Calculated properties

DFT (PBEsol) predicts that epsilon-Ti2N [P42/mnm] has a density of states within about 0.2 eV of the Fermi level of 0.499 states/eV per atom.

PBE+D3(BJ) gives monoclinic Mg1 O3 Zn2 [C2/m] a calculated smallest direct gap of 2.364 eV. Measurements on Mg1 O3 Zn2 (alloy, P63mc) find a band gap of 3.99 eV (film, optical transmission).

hybrid DFT (HSE06) gives a rhombohedral Mg1 N2 Sn1(11-20) slab [R3m] (thickness t = 10.1 Å) a calculated smallest direct gap of 1.192 eV. When bulk Mg1 N2 Sn1 (alloy, Fm-3m) is measured, the band gap is 2.3 eV.

PET-OMAD-S (machine-learned potential) gives a B-Ta2O5(001) slab (thickness t = 13.4 Å) a surface energy of 1.70 J/m2.

GFN1-xTB (tight binding) predicts that As substituting for Ge in diamond-cubic Ge [Fd-3m] (6.25% As) has a density of states within about 0.4 eV of the Fermi level of 0.226 states/eV per atom.

DFT (PBEsol) predicts that a tetragonal Cu1 Ir2(101) slab [I4/mcm] (thickness t = 8.8 Å) has a mean distance to the nearest neighbour of 2.472 Å, a distance between the film's outermost nuclei of 8.325 Å and a shortest distance between two atoms of 2.397 Å.

r2SCAN+D3(BJ) gives the Cl_S defect (site 2 of 4) in hexagonal ordered W0.75Mo0.25S2 [P-6m2] (on 1 of 24 sublattice sites) a calculated gap between filled and empty levels of 0.000 eV.

r2SCAN+rVV10 gives the (11-20) surface of NaNCO [R3m] (8.6 Å film) an electron affinity of 1.33 eV.